Computed values

[r²SCAN] ThSbTe (P4/nmm, no. 129): magnetic moment per atom = 0.0 μB per atom
[r2SCAN, for the best-conducting or the mean polarisation] 1T-TiSe2 (P-3m1): lowest plasmon energy for the electric field along the most conductive direction or averaged over directions = 7.05 eV
[GGA-PBE] Ti3Si (Pm-3m): enthalpy of formation = -0.4 eV atom⁻¹
[HSE] Mg2SiO4 (Cmc21, no. 36): computed direct band gap = 6.79 eV, ρ_calc = 3.86 g cm⁻³, formation energy ΔEcp relative to the most competing phases = 210 meV/atom [observed: Mg2SiO4 (forsterite, Pnma): band gap = 8.8 eV, density = 3.214 g/cm³ (298 K, theoretical, from X-ray diffraction)]
[GGA-PBEsol] Sr2AgCd (Fm-3m, no. 225): logarithmic average phonon frequency ω_log = 7.1 meV, clean-limit London penetration depth = 47 nm, clean-limit coherence length = 2959 nm, λep⟨(ħω)²⟩ = 33 meV²
[HSE] NaSbTe2 (R-3m): computed E_gap = 1.2 eV [observed: NaSbTe2 (alloy, Fm-3m): band gap = 0.47 eV]
[r²SCAN] Li2WO3(TeO3) (R3, no. 146): ρ_calc = 5.75 g cm⁻³, formation energy ΔEcp relative to the most competing phases = 46 meV/atom, E_coh = 5.01 eV atom⁻¹ [observed: Li2WO3(TeO3) (P21/c): density = 5.729 g/cm³ (calculated from unit cell)]
[r2SCAN+rVV10] PbLa4I5 (C2/m, no. 12): enthalpy of formation = -1.4 eV atom⁻¹
[r2SCAN+rVV10] BaSi3 (P63/mmc, no. 194): enthalpy of formation = -0.3 eV atom⁻¹
[r²SCAN] RbNbO3 (R3m, no. 160): volume per atom = 14 Å^3/atom [observed: RbNbO3 (P-1): volume = 17.27 Å³/atom (diffraction)]
[r²SCAN] BaSb2Po5 (P4/mmm, no. 123): enthalpy of formation = -0.3 eV atom⁻¹
[r2SCAN+rVV10] 1T-ZrTe2: enthalpy of formation = -1.1 eV atom⁻¹ [observed: formation enthalpy = -294.1 kJ/mol (powder, 298.15 K, fluorine combustion calorimetry)]